| compound | symmetry | system | experiment | functional | remark | result |
|---|---|---|---|---|---|---|
| CoNi2S2Sn2 | C2/m | - | - | r2SCAN | - | density of states N(E) averaged over approximately EF ± 0.4 eV 0.367 states/eV per atom; near-EF spin polarization -18.19 %; largest atomic spin magnetic moment 1.107 μ_B |
| ordered Cd0.5Zn0.5Te | P3m1 | (11-20) slab, slab thickness = 4.5 Å | - | PBE | - | average nearest-neighbour interatomic distance 2.652 Å; distance between the top and bottom atomic planes of the slab 2.942 Å; shortest interatomic distance d_min 2.603 Å |
| ordered Sc0.5Al0.5N | Pmmn | - | - | PET-OMAD-S (machine-learned potential) | - | enthalpy of formation -1.66 eV/atom |
| As2Ni | P-1 | neutral Ni vacancy (VNi), 30-atom supercell, Ni-rich conditions | - | PBEsol | - | formation energy E_f 1.67 eV |
| Ba2O6SnZr | P4/mmm | N atom occupying an O lattice site (NO) (next to 2 Sn), 16.7% N doping | - | r2SCAN | - | net spin magnetization integrated over the cell 1 μ_B |
| B2 AlFe | - | - | ordered moment 0 μB (for Fe) | revPBE | - | density of states N(E) averaged over approximately EF ± 0.4 eV 1.093 states/eV per atom; near-EF spin polarization -66.56 %; largest atomic spin magnetic moment 0.739 μ_B |
| tetragonal As2BaNi2 | I4/mmm | - | - | PBE | - | mean atomic volume 20.7 Å3/atom |
| Al2CoRu | Fm-3m | - | - | PBE | doubtful | density of states N(E) averaged over approximately EF ± 0.4 eV 0.504 states/eV per atom |